DFT results

We ran PBE+D3(BJ) on HfMo2ReS8 (P3m1) (-3% uniaxial strain along [0001]) and found that its magnetic moment is 0.0 Bohr magnetons per atom.
We ran PBE0 on Pb3ZrTi2O9 (P4mm) (+0.8% uniaxial strain along [001]) and found that its calculated direct band gap is 4.601 eV.
When a 2D sheet of gallium selenide (GaSe) is calculated with PET-OMat-S (machine-learned potential), the lowest q = 0 optical phonon frequency ν_opt (minus sign if imaginary) is 53.90 cm^-1.
When PbSnTe2 (R-3m) is calculated with HSE06@PBE, the calculated VBM–CBM gap is 0.5 eV.
We ran rev-vdW-DF2 on copper zinc tin oxide (Cu2ZnSnO4) (P4mm) and found that its cell parameter a is 3.867 Å, its lattice constant c is 7.752 Å, its density is 5.374 g cm⁻³ and its average distance from each atom to its closest neighbor is 2.001 Å.
We ran PBE+U on strontium lead tin oxide (SrPbSn2O6) (Pmm2) and found that its calculated VBM–CBM gap is 0.9 eV.
We ran r2SCAN on SbGa3AlP5 (R3m) and found that its average DOS within approximately ±0.2 eV of the Fermi level is 0.343 states/eV per atom.
When Mn2FeCo (P4/mmm) is calculated with PBE, the density is 8.157 g cm⁻³, the average distance from each atom to its closest neighbor is 2.453 Å, the cell parameter a is 2.837 Å, the lattice constant c is 11.37 Å and the average nearest-neighbor distance at the 8-coordinate Co site is 2.467 Å.
When barium neodymium vanadium oxide (BaNdV2O5) (P4/mmm) is calculated with PBEsol, the largest local spin magnetic moment μ_spin is 2.960 μB.
When barium strontium titanium oxide (BaSrTi2O6) (Amm2) is calculated with SevenNet-l3i5+D3(BJ) (machine-learned potential), the cell volume per atom is 13 Å3/atom.
We ran PBE+D3(BJ) on silver aluminum telluride (AgAlTe2) (Amm2) and found that its cell parameter a is 3.907 Å, its cell parameter along the b axis is 3.896 Å, its lattice constant c is 13.70 Å, its density is 6.212 g cm⁻³ and its average distance from each atom to its closest neighbor is 2.768 Å.
We ran PET-OMAD-S (machine-learned potential) on zinc-blende BP (F-43m) and found that its Vickers hardness predicted by an empirical model is 20.18 GPa, its v_L (polycrystal) is 10.60 km s⁻¹, its isotropic aggregate V_S is 6.666 km s⁻¹ and its Debye characteristic temperature from elastic data is 966.9 K. Experiment gives it a microindentation hardness of 37 GPa (sphalerite (L.T.)) and a Debye temperature of 985 K.
When lead titanium oxide (PbTiO3) (Amm2) is calculated with MACE-MPA-0 (machine-learned potential), the cell volume per atom is 13 Å3/atom. When PbTiO3 (P4mm) is measured, the volume is 12.66 Å³/atom (90 K, diffraction).
We ran PBEsol+U on fluorite PrO2 (Fm-3m) (under 12 GPa pressure) (remark: without LO-TO splitting) and found that its highest phonon wavenumber at q = 0 (without LO–TO splitting) is 668 cm^-1.
We ran PBE on PbNdZnTaO6 (F-43m) (under 5 GPa pressure) and found that its magnetic moment is 0.3 Bohr magnetons per atom.
We ran PBEsol on a 2D sheet of niobium tungsten telluride (NbWTe4) and found that its work function is 5.0 eV.
We ran PBEsol on strontium copper antimonide (SrCu2Sb2) (P4/nmm) (under biaxial strain of -1% in the (001) plane) and found that its cell volume per atom is 22 Å3/atom.
We ran PBEsol on Lu4AsPSe3 (P-6m2) and found that its ΔE_f is -1.3 eV/atom.
We ran PBE+D3(BJ) on cadmium platinum bromide (CdPtBr6) (R-3m) and found that its ΔE_f is -0.6 eV/atom.
We ran PBE on MoNi3Ge2Si2 (Pm) (on the lattice of CoNi3Ge2Si2) and found that its average DOS within approximately ±0.2 eV of the Fermi level is 0.493 states/eV per atom.
We ran PBEsol on hafnium selenide (HfSe) (P-6m2) (with the lattice vectors of HfS) and found that its average DOS within approximately ±0.2 eV of the Fermi level is 0.082 states/eV per atom.
When Al2PSb (R3m) is calculated with LDA, the calculated VBM–CBM gap is 0.3 eV.
We ran PBE on chromium molybdenum nitride (CrMoN2) (R-3m) (remark: not the ground state) and found that its cell volume per atom is 10 Å3/atom.
We ran PBE on PbSi2C2Sn (P3m1) and found that its average DOS within approximately ±0.2 eV of the Fermi level is 0.315 states/eV per atom.